DFT results

[DFT (PBE)] orthorhombic BAlN₂ in Pmn2₁, orthorhombic, (100) surface plane, 7.1 Å thick layer: E_vac − E_VBM = 5.25 eV
[DFT-LDA] Ge5Si in I-4m2, (100) surface, 6.1 Å film, hydrogen-capped: E_vac − E_VBM = 4.71 eV
[DFT-LDA] W2S2SeTe in P3m1, Mo substituting for W (next to 3 S and 3 Te), 1 in 8 (remark: doubtful: it includes the strain energy of another functional's geometry): ΔE_sub = -0.44 eV
[MS2] SiSn in P63mc, (11-20) surface, 4.2 Å film, hydrogen-capped: E_vac − E_VBM = 5.68 eV
[PBE0@PBE] Al2AsSb in R3m, (11-20) surface, 4.2 Å film: E_vac − E_VBM = 6.12 eV
[DFT (PBEsol)] tetragonal Sc₂Au₂SnGe in P4̄m2, tetragonal, neutral Sn self-interstitial, 24-atom supercell, elemental reference states: formation enthalpy = 1.92 eV
[DFT (PBE)] Lu2TaNbO8 in P2, neutral O vacancy (site 1 of 4), 24-atom cell: maximum host-atom displacement Δr_max = 0.107 angstrom
[DFT (PBE)] tetragonal barium aluminum tantalate (Ba₂AlTaO₆) in P4/mmm, tetragonal: lattice parameter along the a axis = 4.031 angstrom, unit-cell edge length c = 8.094 angstrom
[PBE+D3(BJ)] monoclinic Ga₂TeSe in Cm, monoclinic, 2D sheet, number of layers: 4 (remark: doubtful): E_vac − E_VBM = 4.89 eV
[rev-vdW-DF2] orthorhombic germanium(II) sulfide in Pnma, orthorhombic, 2D sheet, number of layers: 4 (remark: doubtful): direction-averaged hole mass mh (harmonic mean) = 2.231 m₀
[rVV10] rhombohedral RuCuAl₄ in R3̄m, rhombohedral, neutral antisite Cu on the Ru sublattice, 24-atom supercell, elemental reference states (remark: doubtful: it includes the strain energy of another functional's geometry): formation enthalpy = 0.42 eV
[DFT (r2SCAN)] SnS2 in I-42d, (110) surface, 11.7 Å film: mean distance to the closest neighbouring atom = 2.361 angstrom, slab thickness between the outermost nuclei = 11.98 angstrom, minimum interatomic distance = 2.208 angstrom
[revPBE+D3] rhombohedral diantimony tritelluride (Sb₂Te₃) in R3̄m, rhombohedral: atomic volume = 33.3 Å^3/atom [experiment: volume = 31.97 Å³/atom (302 K, diffraction)]
[DFT (PBEsol)] wurtzite indium mononitride, (101̄0) surface plane, 9.2 Å thick layer: γ_surf = 1.35 J/m2
[MACE-MPA-0+D3(BJ) (machine-learned potential)] ferroelectric LiNbO3 in R3c: atomic volume = 10.8 Å^3/atom [experiment: volume = 10.63 Å³/atom (293 K, diffraction)]
[DFT (r2SCAN)] trigonal Mg₂CdZn₃O₆ in P31m, trigonal, (101̄0) surface plane, 9.9 Å thick layer: conduction band minimum below the vacuum level = 3.87 eV
[DFT-LDA] hexagonal IrPtAu₂ in P6̄m2, hexagonal, (112̄0) surface plane, 6.9 Å thick layer: D(E) averaged from about 0.2 eV below to about 0.2 eV above EF = 0.992 states/eV per atom
[PW91] WC-type niobium(III) nitride, (112̄0) surface plane, 5.8 Å thick layer: D(E) averaged from about 0.2 eV below to about 0.2 eV above EF = 0.578 states/eV per atom
[DFT (PBEsol)] tetragonal Rb₂BrI in P4/mmm, tetragonal, neutral Rb vacancy (next to 4 Br and 2 I), supercell size: 32 atoms (remark: doubtful: the moment doesn't fit the electron count, so bands are partly filled on this k-mesh): total spin moment per cell = 0.604 μ_B, largest on-site spin moment = 0.074 μ_B
[DFT (PBE)] hexagonal NbMoN₂ in P6₃/mmc, hexagonal, neutral H in an interstitial position, supercell size: 32 atoms: D(E) averaged from about 0.4 eV below to about 0.4 eV above EF = 0.282 states/eV per atom
[PW91] cubic LuGa₃ in Pm3̄m, cubic (remark: doubtful: the k-mesh, or the interpolation on it, may be too coarse): D(E) averaged from about 0.4 eV below to about 0.4 eV above EF = 0.351 states/eV per atom
[DFT (PBEsol)] indium monoantimonide-I, (110) surface plane, 7.0 Å thick layer: E_vac − E_VBM = 4.64 eV [experiment: ionisation energy = 4.84 eV (single crystal, (110) face, 1x1 surface)]
[DFT (PBE)] 3C-carborundum, (110) surface plane, H-terminated 7.8 Å slab: conduction band minimum below the vacuum level = 3.03 eV
[PET-OMat-S (machine-learned potential)] YSc4N5 in C2/m: enthalpy of formation = -1.90 eV atom⁻¹